Simulation summary

Compound; Symmetry; System; Theory; Remark; Result; experiment
WC-type MoC; -; -; DFT (PBEsol); -; ΔHf -0.23 eV per atom; formation enthalpy -8.4 kJ/mol (simple hexagonal, 298 K)
monoclinic InAl₃As₂Sb₂; #6; -; DFT (PBEsol); -; ΔHf -0.21 eV per atom; -
rhombohedral VCl₃; #148; 2D form, 1 layer; r²SCAN+rVV10; -; IP 6.56 eV; -
tetragonal InGaBi₂; #115; -; PET-OMat-S (machine-learned potential); -; ΔHf 0.06 eV per atom; -
high-temperature tetragonal NbPO₅; -; -; HSE06@PBE; -; calculated band gap 5.36 eV; -
monoclinic Sb₂SeSTe; #10; Ge substituting for Sb (next to 2 S, 1 Se and 3 Te), 1 in 16; DFT-LDA; -; "calculated max. energy gap near EF 0.376 eV; calculated electronic gap between occupied and empty levels 0.000 eV"; -
(11-20) trigonal MgZnO₂ surface; #156; 8.2 Å film; HSE06 hybrid DFT; -; calculated direct gap Eg,dir 3.788 eV; MgZnO2 (alloy, P63mc): band gap 4.5 eV (film)
(110) tetragonal Zn₂SiO₄ surface; #122; 9.9 Å film; DFT (PBE); -; IP 7.71 eV; -
(010) orthorhombic VCoSi surface; #62; 5.3 Å film; DFT (PBE); -; E_vac − EF 4.71 eV; -
orthorhombic Al₂GaBNP₃; #38; -; DFT (PBE); doubtful: it includes the strain energy of another functional's geometry; mixing energy relative to Ga₃BNP₃ and Al₃BNP₃ in the Amm2 structure 18.23 meV/atom; -
RuCu2Al6; P-3m1; neutral Al-on-Ru antisite, 36-atom cell, from the pure elements; PET-MAD-S 1.6 (machine-learned potential); -; formation energy 1.52 eV; -
(11-20) rhombohedral InGa₄P₅ surface; #160; 5.9 Å film; DFT (PBEsol); -; electron affinity χ 4.98 eV; -
(001) monoclinic Cu₃Al₂ surface; #12; 5.2 Å film; DFT-LDA; -; E_vac − EF 4.78 eV; -
rhombohedral Al₈AsP₃Sb₄; #160; -; HSE03; doubtful: it includes the strain energy of another functional's geometry; mixing energy relative to Al₂AsSb and Al₂PSb in the R3m structure 1.095 meV/atom; -
trigonal CdHg₂Te₃; #156; I substituting for Te (next to 4 Hg), 1 in 12; r²SCAN+D3(BJ); doubtful: it includes the strain energy of another functional's geometry; substitution energy E_sub 0.11 eV; -
trigonal PtOSe; #156; -; r²SCAN+rVV10; -; "G_VRH 50.44 GPa; E_Hill 127.8 GPa; C11 248.3 GPa; C12 84.17 GPa; C13 54.31 GPa; C33 80.71 GPa"; -
trigonal Sn₃SiGe₄; #156; neutral Sn vacancy (site 3 of 3), 32-atom cell; DFT (PBE); -; near-Fermi-level density of states (DOS, window half-width ≈ 0.4 eV) 0.270 states/eV per atom; -
monoclinic Be₂Br₃Cl; #8; -; HSE06@PBE; -; calculated band gap 6.72 eV; -
PaC2; I4/mmm; (001) surface, 6.1 Å film; DFT-LDA; doubtful: it includes the strain energy of another functional's geometry; surface energy γ 1.98 J m⁻²; -
(110) tetragonal Ta₂Nb₃CN₄ surface; #139; 4.4 Å film; DFT (PBE); -; near-Fermi-level density of states (DOS, window half-width ≈ 0.2 eV) 0.555 states/eV per atom; -
tetragonal Zr₃GeO₈; #121; neutral Zr vacancy (4-fold site), 24-atom cell; DFT (PBEsol); -; "calculated max. energy gap near EF 3.527 eV; calculated electronic gap between occupied and empty levels 0.040 eV"; -
AlInGa6P2As6; Cm; -; r2SCAN meta-GGA; doubtful: it includes the strain energy of another functional's geometry; ΔHf -0.46 eV per atom; -
CoNiB2; Amm2; Au substituting for Co, 16.7% Au; DFT (PBE); -; near-Fermi-level density of states (DOS, window half-width ≈ 0.4 eV) 0.419 states/eV per atom; -
Fe₃Pt; -; (111)-oriented slab, about 9 Å thick, with Ni for the outermost Fe; PW91; doubtful; spin polarization near EF -70.58 %; -